First-principles data

[MACE-MPA-0+D3(BJ) (machine-learned potential)] 3C-SiC in F-43m, -2% biaxial strain in the (001) plane: average volume per atom = 10.1 Å³/atom; vs experiment: unstrained SiC (F-43m): volume = 10.35 Å³/atom (diffraction)
[PBE+D3(BJ)] HfSSe in C2/m, under 6 GPa pressure: average volume per atom = 20.5 Å³/atom
[PBE] ScAlN₂ (scandium aluminum nitride) in R-3m, biaxially strained by +2% in the (0001) plane: average volume per atom = 10.4 Å³/atom
[rev-vdW-DF2] MoVSe₄ (molybdenum vanadium selenide) in P-6m2, biaxially strained by -2.25% in the (0001) plane: lattice parameter a = 3.234 Å, c-axis lattice parameter = 12.95 Å, ρ_calc = 6.551 g/cm³, mean nearest-neighbor separation = 2.498 Å, shortest center-to-vertex distance in the Se coordination polyhedron = 2.470 Å, distance from Se to its farthest first-shell neighbor = 2.526 Å
[PBEsol] NbWSe₃S, free-standing 2D crystal, in-plane εxx = εyy = +1.6%: density of states N(E) averaged over approximately EF ± 0.2 eV = 0.573 states/eV per atom, energy relative to the unstrained structure = 6.155 meV atom⁻¹, average in-plane stress (tensile positive) = 2.068 N/m
[rVV10] Zn2SSe in P3m1, +2% biaxial strain in the (0001) plane: energy relative to the unstrained structure = 6.895 meV atom⁻¹, mean in-plane stress σ∥ (positive = tensile) = 2.505 GPa
[PBEsol] sodium ferrite in P4₁2₁2: net magnetic moment μ = 0.00 μB per atom; vs experiment: NaFeO2 (R-3m): saturation moment per atom = 1.25 μB (in a saturating field, pulsed-field magnetization to 25 T)
[PBEsol] RbAgO (rubidium silver oxide) in I4/mmm, at the lattice parameters of CsAgO (remark: doubtful): hole effective mass mh* harmonically averaged over directions = 4.086 m0
[PBE0@PBE] Li₂BiSbO₆ in R3: calculated VBM–CBM gap = 3.96 eV
[PBEsol] rhombohedral BiFeO3 in R3c, +1% uniaxial strain along [0001] (remark: not the ground state; doubtful): energy relative to the unstrained structure = 0.365 meV atom⁻¹, σ_uniaxial (tensile > 0) = 1.037 GPa
[PBEsol] CoNiAl₂ intermetallic in Pm, biaxially strained by -0.8% in the (001) plane: average volume per atom = 11.9 Å³/atom
[r²SCAN] HfZrC2 in P4/mmm, on the lattice of HfTiC2: C33 = 790.0 GPa, C44 = 192.8 GPa, VRH Poisson's ratio = 0.239, polycrystalline longitudinal elastic wave velocity vl = 7.955 km s⁻¹, transverse wave speed cT in a polycrystalline solid = 4.657 km s⁻¹, Debye characteristic temperature from elastic data = 682.9 K
[PBEsol] calcite-type scandium borate in R-3c, +3.6% [0001]/[1-100] shear strain: mean nearest-neighbor separation = 1.527 Å, shortest center-to-vertex distance in the O coordination polyhedron = 1.384 Å, distance from O to its farthest first-shell neighbor = 1.384 Å
[PBEsol] tin dioxide, free-standing 2D crystal: VBM depth below vacuum = 8.40 eV
[MACE-MPA-0 (machine-learned potential)] Sn3Ge6Si in R3m, -1% biaxial strain in the (0001) plane: average volume per atom = 26.1 Å³/atom
[AM05] NbMo2CrN4 in P2/m, +3% biaxial strain in the (100) plane: net magnetic moment μ = 0.15 μB per atom
[rev-vdW-DF2] chromium disulfide in Fd-3m, relaxed from Fd-3m: net magnetic moment μ = 0.67 μB per atom
[PBE] Ge2SSe in R-3m: ΔHf = -0.22 eV/atom
[PBEsol] lithium metaborate in P2₁/c, -0.75% uniaxial deformation along [001]: average volume per atom = 9.2 Å³/atom; vs experiment: unstrained LiBO2 (P21/c): volume = 9.26 Å³/atom (diffraction)
[LDA] NiO, sheet, on the lattice of SnO: mean nearest-neighbor separation = 1.879 Å, distance between the outermost atomic planes = 0.440 Å, ⟨dNN⟩ (Ni site, 4-fold coordination) = 1.879 Å
[MACE-MPA-0 (machine-learned potential)] Zr₅Mn₅Si₆ (zirconium manganese silicide) in P31m: ΔHf = -0.47 eV/atom
[PBE] B1 yttrium bismuthide: bulk elastic modulus = 56 GPa
[LDA] CsCl-type cesium auride in Pm-3m, under 4 GPa pressure: hole effective mass mh* harmonically averaged over directions = 0.102 m0
[PBEsol] In₄PAs₃ in Pmm2, biaxially strained by +1.2% in the (001) plane: distance from As to its farthest first-shell neighbor = 2.653 Å, ε⊥ (normal to the (001) plane) = -1.440 %
[PBEsol] CoCuRh4O8 in F-43m: lattice parameter a = 8.455 Å, ρ_calc = 7.277 g/cm³, mean nearest-neighbor separation = 1.981 Å
[B3LYP] K₃SbTe₄ in I-43m (remark: doubtful: the step to a band edge, which was taken from another method's bands, may not hold here): calculated VBM–CBM gap = 1.32 eV
[PBEsol] Li₂SrTa₂S₇ (lithium strontium tantalum sulfide) in I4/mmm (remark: doubtful: it includes the strain energy of another functional's geometry): ΔHf = -1.15 eV/atom
[PBE] GaAlN₂ (gallium aluminum nitride) in P3m1, (0001)-plane biaxial strain: +2%, cell clamped out of plane (remark: without LO-TO splitting): highest-frequency Γ mode without LO–TO splitting = 725 cm⁻¹
[PBE] Pb₅C₃Ge₂ in R3m: ρ_calc = 8.437 g/cm³, mean nearest-neighbor separation = 2.493 Å, lattice parameter a = 3.761 Å, c-axis lattice parameter = 58.69 Å, average distance from the Pb site to its first coordination shell = 2.849 Å
[LDA] KMgYN₂ (potassium magnesium yttrium nitride) in P-4m2 (remark: doubtful): lowest zone-centre optic mode frequency (negative when imaginary) = 56.09 cm⁻¹
[vdW-DF-cx] LiFeS₂ (lithium iron sulfide) in C2/m (remark: not the ground state; doubtful: it includes the strain energy of another functional's geometry): ΔHf = -0.93 eV/atom
[PET-MAD-S 1.6 (machine-learned potential)] L12 LaPd₃, biaxially strained by -3% in the (001) plane: lowest zone-centre optic mode frequency (negative when imaginary) = 89.11 cm⁻¹